First-principles data

[PBE] monoclinic gallium(III) oxide, (001)-oriented surface, 11.4 Å thick film: E_vac − E_CBM = 5.8 eV [measured: Ga2O3 (C2/m): electron affinity = 4 eV]
[PBEsol] Al2NP [R3m]: V/N = 15 A^3/atom
[HSE03] HfSSe [P-3m1], two-dimensional (2D) nanosheet, 4 ML: calculated minimum direct band gap = 2.135 eV
[PBEsol] MnFe3 [Cmmm], (010)-oriented surface, 5.9 Å thick film (remark: doubtful): E_surf = 3.0 J m-2
[PBE] HfNbN2 [P-6m2], (11-20)-oriented surface, 6.1 Å thick film: mean nearest-neighbour distance = 2.099 Å, z_max − z_min of the slab's atomic positions = 4.500 Å, shortest interatomic distance = 2.009 Å
[LDA] TiP-type zirconium monoarsenide, neutral H in an interstitial position, supercell size: 32 atoms: DOS within ~0.4 eV of EF = 0.374 states/eV per atom
[PBEsol] NbWO4 [Cmmm]: θD from elastic constants = 574.0 K
[PBE] LaCl3, (0001) film, about 9 Å thick, with I for the outermost Cl: mean nearest-neighbour distance = 2.951 Å, out-of-plane distance between the outermost atoms = 7.763 Å, nearest-neighbor distance between a substituted site and the rest of the film = 3.094 Å
[LDA] In2AlP2As [P3m1], neutral Al on the P site (next to 1 Al and 3 In), supercell size: 24 atoms: calculated gap between the highest occupied and lowest unoccupied levels = 0.000 eV
[r²SCAN] L10 PdAu [P4/mmm], (110)-oriented surface, 6.0 Å thick film (remark: doubtful): DOS within ~0.2 eV of EF = 0.978 states/eV per atom
[PBEsol] ScInN2 [P3m1], (11-20)-oriented surface, 5.3 Å thick film: E_vac − E_CBM = 3.6 eV
[LDA] Al3Ge [P63/mmc]: DOS within ~0.4 eV of EF = 0.435 states/eV per atom
[r²SCAN] Pb3SSeTe [I4mm], (110)-oriented surface, 9.3 Å thick film (remark: doubtful: it includes the strain energy of another functional's geometry): E_surf = 0.2 J m-2
[r2SCAN+SOC] HfTaSe4 [C2/m], two-dimensional (2D) nanosheet, layer count 1: DOS within ~0.2 eV of EF = 0.364 states/eV per atom
[PBE] CrMoN2 [P63/mmc] (remark: doubtful): bulk modulus B0 = 348 GPa
[PBE+D3(BJ)] WSeTe [P63mc], vanadium on the W site, -1.5% biaxial strain in the (0001) plane, 1/8 doping: substitution energy E_sub = -0.3 eV
[PBEsol] Fe2CoPt [Cmcm], (001)-oriented surface, 6.1 Å thick film: DOS within ~0.2 eV of EF = 0.919 states/eV per atom, spin polarisation in the vicinity of the Fermi level = -59.08 %, largest single-site spin moment (m_max) = 3.048 μ_B
[PBE] MgZnO2 [R-3m], neutral Mg vacancy, supercell size: 28 atoms: mean radial displacement of the defect's first coordination shell (positive outward) = 0.188 Å, maximum host-atom displacement Δr_max = 0.191 Å
[PBEsol] Sr2ZrTiO6 [Fm-3m] (remark: doubtful: it includes the strain energy of another functional's geometry): formation enthalpy = -3.3 eV atom⁻¹
[optB86b-vdW] lead(II) telluride (PbTe) [P63/mmc], (010)-oriented surface, 15.5 Å thick film: E_vac − E_CBM = 4.4 eV [measured: PbTe (phase not stated): electron affinity = 4.6 eV (77 K)]
[LDA] Ti2Ga [P63/mmc], Sn on the Ga site, 1 of 12 replaced: DOS within ~0.4 eV of EF = 1.087 states/eV per atom
[r2SCAN+D3(BJ)] Cu2WP2Cl2 [Fmm2], sheet, 3 layers: mean nearest-neighbour distance = 2.265 Å, out-of-plane distance between the outermost atoms = 13.17 Å, average spacing between adjacent layers = 5.204 Å
[r²SCAN] KSnAs [P63mc]: cell parameter a = 4.138 Å, c lattice constant = 12.81 Å [measured: a = 4.103, c = 12.845 Å]
[PBEsol+D3(BJ)] Zn3S2Se [Imm2], (010)-oriented surface, 11.6 Å thick film: E_vac − E_CBM = 3.6 eV